At the PET-OMAD-S (machine-learned potential) level, BeHg₄Se₃TeS (No. 5) shows an atomic volume of 26.4 Å3/atom.
According to HSE12s, a (110)-oriented Fe₅Pt₄Pd surface (No. 10) (4.6-Å-thick slab) (remark: doubtful: it includes the strain energy of another functional's geometry) has a γ_surf of 1.81 J/m².
At the HSE06 level, substitutional In on the Sn site in Pd₂CuSn (No. 123) (1-in-8 replacement) shows a mean density of states in a window of roughly ±0.4 eV centred on EF of 0.367 states/eV per atom.
At the r2SCAN level, NbReS₄ (No. 2) shows a mean density of states in a window of roughly ±0.4 eV centred on EF of 0.303 states/eV per atom.
According to PBEsol, Li₄SrBi₂ (No. 166) has a bulk modulus B0 of 29 GPa.
At the rev-vdW-DF2 level, PdTa₂Te₆ (No. 12) shows a theoretical electronic band gap of 0.00 eV.
According to PBEsol, Pt substituting for Au (next to 10 Au and 2 Ni) in NiAu7 (Fm-3m) (1 in 28) (remark: doubtful) has a mean density of states in a window of roughly ±0.4 eV centred on EF of 0.521 states/eV per atom.
According to r2SCAN, a neutral vacant Ir site (site 1 of 3) in FeIr₅ (No. 65) (48-atom supercell, Ir-rich conditions) has an E_f of 2.19 eV.
According to PBEsol, BaPbCa₂Te₄ (No. 123) has an atomic volume of 34.9 Å3/atom.
According to BLYP, a (100)-oriented V-phase Sc₂AlSi₂ surface (16.4-Å-thick slab) has a mean density of states in a window of roughly ±0.2 eV centred on EF of 0.475 states/eV per atom.
At the optPBE-vdW level, substitutional N on the S site (site 2 of 2) in BaHf₄S₈ (No. 166) (1-in-16 replacement) (remark: doubtful: it includes the strain energy of another functional's geometry) shows a substitution energy E_sub of -0.04 eV.
At the r2SCAN level, Ga₂Mg₃Bi₃ (No. 69) shows an atomic volume of 24.8 Å3/atom.
At the PBEsol level, Mo₂Ru₅ (No. 166) (remark: without LO-TO splitting) shows a highest optical phonon frequency at Γ of 233 cm⁻¹.
According to r2SCAN+D3(BJ), a neutral N interstitial in Y5Si3 (I4/mcm) (32-atom cell, Y-rich) has an E_f of -3.21 eV.
At the HSE06 level, EuCd₂Sb₂ (No. 164) shows a net spin moment of 1.40 Bohr magnetons per atom. In the lab, EuCd2Sb2 (P-3m1) shows a saturation moment per atom of 1.39 μB (trigonal layered, CaAl2Si2 type, single crystal, 1.8 K, SQUID magnetization).
According to r2SCAN, a (10-10)-oriented MgZnSSe surface (No. 186) (10.4-Å-thick slab) has an E_vac − E_VBM of 5.93 eV.
According to v2-sregTM, an isolated sheet of ordered MoSe₀.₅Te₁.₅ (No. 8) (layer number N = 1) has a mh* (harmonic average over directions) of 0.699 m_0.
At the LDA level, dimanganese arsenide (Mn₂As) (No. 216) (remark: doubtful) shows a mean density of states in a window of roughly ±0.2 eV centred on EF of 0.665 states/eV per atom, a Fermi-surface average of vF of 2.641 10⁵ m/s, an electron spin polarization in an energy window around EF of 75.30 % and a largest on-site spin moment of 1.604 μB. When Mn2As (Cu2Sb (C38) type, P4/nmm) is measured, the ordered moment is 3.5 μB (for Mn, 298 K, B site, neutron diffraction).
At the r2SCAN+SOC level, MgLa2Pt3Sn4 (C222) shows a mean density of states in a window of roughly ±0.4 eV centred on EF of 0.376 states/eV per atom.
At the HSE06 level, LaPdZn₂Si (No. 44) shows a mean density of states in a window of roughly ±0.2 eV centred on EF of 0.372 states/eV per atom.
According to HSE06, the (10-10) surface of Nb2FeGa3 (P63/mmc) (8.7 Å film) (remark: doubtful) has a net spin moment of 0.36 Bohr magnetons per atom.
According to PBEsol, a neutral Hf antisite on the Mn site in MnIn₂HfO₆ (No. 146) (simulation box of 40 atoms) (remark: doubtful) has a theoretical largest energy gap near the Fermi level of 0.712 eV.
At the rVV10 level, substitutional Pt on the Zr site in zirconium triselenide (ZrSe₃) (No. 11) (12.5% Pt-doped) shows a mean density of states in a window of roughly ±0.4 eV centred on EF of 0.163 states/eV per atom.
According to LDA, the (111) surface of CuSn2 (Fm-3m) (18.5 Å film) (remark: doubtful: it includes the strain energy of another functional's geometry) has a γ_surf of 0.66 J/m².
According to HSE06, ordered Ge₀.₇₅Si₀.₂₅ (No. 143) has a theoretical largest energy gap near the Fermi level of 0.741 eV and a theoretical energy of the lowest unoccupied state relative to the highest occupied state of 0.741 eV.
According to PBEsol, a Sn substitutional (site 1 of 2) in 4H-silver (No. 194) (1-in-36 replacement) (remark: doubtful) has a mean density of states in a window of roughly ±0.4 eV centred on EF of 0.257 states/eV per atom.
According to SevenNet-0 (machine-learned potential), substitutional F on the O site (site 3 of 4) in PdCuP₂O₇ (No. 5) (1-in-21 replacement) (remark: not the ground state; doubtful: it relaxed to a cell whose proportions differ from the given one's by over 8%) has a substitution energy E_sub of -0.77 eV.
At the HSE06 level, AlB₃PSb₃ (No. 6) shows a mean density of states in a window of roughly ±0.4 eV centred on EF of 0.155 states/eV per atom.
According to HSEsol, a neutral Zn antisite on the Cd site (site 1 of 3) in Cd₃Zn₄O₇ (No. 160) (simulation box of 42 atoms) has a theoretical largest energy gap near the Fermi level of 1.329 eV and a theoretical energy of the lowest unoccupied state relative to the highest occupied state of 1.329 eV.
At the HSE06 level, a neutral Ni-on-Mo antisite in MoNi7 (Fm-3m) (32-atom cell, Ni-rich) (remark: doubtful: it includes the strain energy of another functional's geometry) shows an E_f of -0.87 eV.
According to r2SCAN+rVV10, substitutional B on the P site (4-fold site) in Sr₂MnPt₇P₃ (No. 22) (1-in-6 replacement) (remark: doubtful: it includes the strain energy of another functional's geometry) has a substitution energy E_sub of 2.24 eV.
At the r2SCAN level, the neutral Bi self-interstitial in Ti₆Bi₂N (No. 164) (pure-element reservoirs, 27-atom supercell) shows an E_f of 4.87 eV.